DFT results

At the r2SCAN level, the (010) surface of Sc2CuGa2 (space group C2/m) (8.2 Å film) shows a WF of 3.93 eV. According to PET-OMAD-S (machine-learned potential), a neutral Cl self-interstitial in ScHCl (space group R-3m) (relative to the pure elements, supercell of 24 atoms) (remark: doubtful: it includes the strain energy of another functional's geometry) has a formation energy E_f of 0.42 eV. At the MS-PBEl level, GaAlS2Se (space group Cm) shows a m_h* (harmonic average over directions) of 1.079 mₑ. At the r2SCAN+SOC level, a neutral N vacancy (next to 4 Hf and 2 Nb) in Hf2Nb2CN3 (space group P4/mmm) (32-atom simulation cell) shows a density of states N(E) averaged over approximately E_F ± 0.4 eV of 0.373 states/eV per atom. At the HISS level, the (100) surface of ZrMn2B2 (space group I4/mmm) (11.8 Å film) shows a calculated E_gap of 0.00 eV. According to evGW0@r2SCAN, a neutral H vacancy in Li4HF3 (space group Pm-3m) (32-atom simulation cell) has a calculated HOMO-LUMO gap of 4.838 eV. According to MACE-MPA-0 (machine-learned potential), KZnP (space group P63/mmc) has a V/N of 25.4 Å3/atom. Measurements on it find a volume of 24.48 Å³/atom (diffraction). According to r2SCAN, substitutional As on the Te site in Pb2CdSeTe2 (space group P-3m1) (1/8 substitution) (remark: doubtful: the moment doesn't fit the electron count, so bands are partly filled on this k-mesh) has a total spin moment m_s of the cell of 0.889 μ_B and a max. atomic spin moment m_s of 0.153 μ_B. At the TM level, TlTaSe3(0 1 0) surface (space group Pnma) (7.2 Å thick film) (remark: doubtful: it includes the strain energy of another functional's geometry) shows an E_surf of 0.32 J/m^2. According to LDA, a neutral As vacancy (8-fold site) in Hf2GeAs3 (space group P-4m2) (24-atom simulation cell) has a density of states N(E) averaged over approximately E_F ± 0.4 eV of 0.367 states/eV per atom. At the PBEsol level, Te substituting for As in SbAs2Se6 (space group C2/c) (1 in 8) shows a lattice parameter a of 13.91 angstrom, a unit-cell parameter b of 10.40 angstrom, a c-axis length of 6.903 angstrom, an average distance from the impurity site to the 6 nearest atoms of 2.848 angstrom and a relative change in mean atomic volume of 1.742 %. According to r2SCAN+rVV10, CrCu8(1 1 0) surface (space group I4/mmm) (10.8 Å thick film) has an E_surf of 2.01 J/m^2. At the PET-OMAD-S (machine-learned potential) level, In5N2As2Sb(11-20) surface (space group R3m) (8.0 Å thick film) shows an E_surf of 0.26 J/m^2. According to PBEsol, substitutional Pb on the In site (site 1 of 5) in ordered In2.5Al0.5N2As (space group P3m1) (1/15 substitution) has a ΔE_sub of 0.75 eV. According to HSE06, substitutional Se on the As site (site 2 of 3) in ordered InAs0.875Sb0.125 (space group R3) (1/14 substitution) has a ΔE_sub of -0.15 eV. According to AM05, a neutral La vacancy (next to 12 Al, 1 La and 3 Sr) in SrLa3Al8 (space group Cm) (relative to the pure elements, supercell of 36 atoms) (remark: doubtful: it includes the strain energy of another functional's geometry) has a formation energy E_f of 2.26 eV. At the r2SCAN level, MoNi14Ga (space group P4/mmm) shows a density of states N(E) averaged over approximately E_F ± 0.4 eV of 0.998 states/eV per atom, a spin polarization ratio near the Fermi energy of -56.89 % and a max. atomic spin moment m_s of 0.958 μ_B. According to PBEsol, Fe substituting for Co in Ta2CrCo3 (space group R-3m) (1 in 12) has a ΔE_sub of -0.05 eV. At the r2SCAN level, CsAuSe2S (space group C2/c) shows a m_h* (harmonic average over directions) of 0.857 mₑ. According to r2SCAN, Sc3Co2Zn (space group P4/mmm) (remark: doubtful: it includes the strain energy of another functional's geometry) has a formation energy per atom of -0.31 eV per atom. At the HISS level, RbCl2(1 0 0) surface (space group I4/mmm) (9.0 Å thick film) (remark: doubtful: it includes the strain energy of another functional's geometry) shows an E_surf of 0.24 J/m^2. At the r2SCAN+D3(BJ) level, a nanosheet of Zn2In2S5 (space group R3m) (number of layers: 1) (remark: doubtful) shows a WF of 3.58 eV. At the r2SCAN level, the (100) surface of CaRu2CP (space group Cmcm) (5.7 Å film) shows an E_surf of 1.80 J/m^2. At the TM level, Pd12Sn3Bi (space group P4/mmm) shows a density of states N(E) averaged over approximately E_F ± 0.4 eV of 0.318 states/eV per atom.